First-principles data

tetragonal CaCoO2 (P4/mmm), uniaxial ε_[100] = +2%, ε⊥ = 0 / DFT (PBEsol) / net magnetic moment 0.52 μB/atom
cubic Ni2RhCo (Fm-3m) / DFT (LDA) / net magnetic moment 0.81 μB/atom
beta-TiBr3 (P63/mcm), +2.4% biaxial strain in the (0001) plane / DFT (LDA) / net magnetic moment 0.04 μB/atom
cubic SrRuO3 (Pm-3m), under an applied pressure of 10 GPa / DFT (PBE) / net magnetic moment 0.27 μB/atom; vs experiment: SrRuO3 (orthorhombic distorted perovskite (GdFeO3 type), Pnma) at ambient pressure: saturation moment per atom 0.28 μB (high-field magnetization)
orthorhombic V3Fe3C4 (Amm2) / DFT (PBE) / net magnetic moment 0.00 μB/atom
rock-salt CrN / HSE03 (remark: not the ground state) / net magnetic moment 1.48 μB/atom
rhombohedral ZnNiO2 (R-3m) / DFT (PBEsol) / net magnetic moment 0.50 μB/atom
RuAg (P4/mmm) / DFT (PBE) (remark: doubtful) / net magnetic moment 0.12 μB/atom